Calculated properties

* triclinic Li2 Ni1 O8 W2 [P$\bar{1}$, triclinic], under biaxial strain of -1.5% in the (010) plane: DFT (PBE) magnetization M 0.15 μB/atom
* La2TiO5 [Pnma], -2% biaxial strain in the (001) plane: PET-MAD-S 1.6 (machine-learned potential) strain energy E$_s$ 5.345 meV atom⁻¹, average of the two in-plane principal stresses (tension taken as positive) -2.622 GPa
* trigonal Cu2 O4 Sn1 Zn1 [P$\bar{3}$m1, trigonal], under biaxial strain of +1.5% in the (0001) plane: AM05 magnetization M 0.00 μB/atom
* trigonal Al1 B1 N2 [P3m1, trigonal]: DFT (PBE) mean atomic volume 8.4 Å³/atom
* TaSi2C3 [P3m1], -1.5% uniaxial strain along [0001]: DFT (PBEsol) average transverse strain 0.299 %
* orthorhombic Al2 Hf1 O6 Pb1 [Imm2, orthorhombic]: DFT (PBE) lattice parameter a 5.449 angstrom, b-axis lattice constant 7.524 angstrom, lattice constant c 5.286 angstrom, volumetric mass density 8.209 g/cm^3, nearest-neighbor distance averaged over all atoms 1.980 angstrom
* PtLiSi [F-43m], +2% biaxial strain in the (001) plane: DFT (PBEsol) mean atomic volume 15.4 Å³/atom
* orthorhombic Hf1 O6 Pb1 Sr1 Ti1 [Pmm2, orthorhombic]: GW (G0W0 from PBE) computed direct band gap 4.518 eV
* orthorhombic Ge1 O6 Si2 [C222, orthorhombic]: DFT (PBEsol) mean atomic volume 14.9 Å³/atom
* tetragonal C2 Ta1 Ti1 [P4/mmm, tetragonal]: PET-OMat-S (machine-learned potential) arithmetic mean of the Voigt and Reuss shear moduli 187.1 GPa, Hill-averaged Young's modulus 459.3 GPa, elastic stiffness coefficient c$_{11}$ 524.1 GPa, elastic stiffness coefficient c$_{12}$ 192.9 GPa, elastic stiffness coefficient c$_{13}$ 123.5 GPa, elastic stiffness coefficient c$_{33}$ 601.1 GPa
* polar orthorhombic zirconium dioxide: DFT (PBEsol) volumetric mass density 6.080 g/cm^3, nearest-neighbor distance averaged over all atoms 2.066 angstrom, lattice parameter a 5.257 angstrom, b-axis lattice constant 5.050 angstrom, lattice constant c 5.071 angstrom, mean bond length between the Zr site and its 7 nearest neighbours 2.155 angstrom; vs experiment: a = 5.26, b = 5.068, c = 5.077 Å (diffraction, on the paper's own axes); ZrO2 (baddeleyite, P21/c): density 5.69 g/cm³ (pigment, specific gravity)
* Br6 Pb1 Zr1, nanosheet, ε$_{biax}$ = -1.5% in plane: HSE06@PBE conduction band minimum below the vacuum level 3.50 eV